DFT results

* RuNi (P-3m1, #164): PET-OMat-S (machine-learned potential) V/N 12.5 Å³ per atom
* VMoSi3Ge (Cm, #8): PBEsol V/N 13.3 Å³ per atom
* Sc3CoIrSn (I4/mmm, #139): r2SCAN (remark: doubtful: it relaxed to a cell whose proportions differ from the given one's by over 8%) V/N 18.4 Å³ per atom
* Ba2Ir (P63mc, #186): r2SCAN V/N 44.1 Å³ per atom
* Y6Pd2LiAg3 (I4mm, #107): HISS V/N 23.5 Å³ per atom
* Nb2V2GeSi (P4mm, #99): PBEsol V/N 14.7 Å³ per atom
* ordered W0.5Mo0.5Si2 (P4/mmm, #123): PBEsol V/N 13.3 Å³ per atom
* Al2SeSBr2 (P-1, #2): SCAN+rVV10 V/N 27.0 Å³ per atom
* LaIrZn (P-6m2, #187): r2SCAN V/N 22.0 Å³ per atom
* TaOs2In (Fm-3m, #225): r2SCAN+rVV10 V/N 16.0 Å³ per atom
* Sc2InGaO6 (P-3m1, #164), under 6 GPa: r2SCAN+D3(BJ) V/N 11.7 Å³ per atom
* Mg2SiO4 (Cmc21, #36), under 5 GPa: rigid-ion Morse (force field) V/N 8.9 Å³ per atom [experimental value: Mg2SiO4 (Pnma) at ambient pressure: volume = 10.34 Å³/atom (diffraction)]
* NiAu5 (Cmmm, #65): SevenNet-l3i5 (machine-learned potential) V/N 17.1 Å³ per atom
* Cs2KMoF6 (Fm-3m, #225): r2SCAN V/N 19.5 Å³ per atom
* Mg3Ir2Ag (P4/mmm, #123): HSE06 V/N 15.7 Å³ per atom
* AgPbBr3 (P1): r2SCAN V/N 36.9 Å³ per atom
* LiRuGa2 (Fm-3m): SG4 V/N 13.4 Å³ per atom [experimental value: volume = 14.03 Å³/atom (diffraction)]
* Ruddlesden-Popper Ba2ZrO4, uniaxial strain ε = -1% along [100]: WC V/N 16.6 Å³ per atom [experimental value: unstrained Ba2ZrO4 (I4/mmm): volume = 17.16 Å³/atom (diffraction)]
* Ba2RhTaO6 (Fm-3m, #225): HSE06 V/N 13.2 Å³ per atom
* Sr2IrZn (Cm, #8): PBEsol V/N 31.6 Å³ per atom
* Cs2AgGaF6 (Fm-3m, #225): PBEsol V/N 16.8 Å³ per atom
* C11b TaNi2: r2SCAN V/N 12.9 Å³ per atom [experimental value: volume = 13.11 Å³/atom (diffraction)]
* ordered Sn0.5Ge0.5O2 (I41md, #109): r2SCAN+rVV10 V/N 10.6 Å³ per atom
* Cu2CdSnSe3Te (Cm, #8), (010) in-plane biaxial strain of -1.5%: PET-OMAD-S+D3(BJ) (machine-learned potential) V/N 24.0 Å³ per atom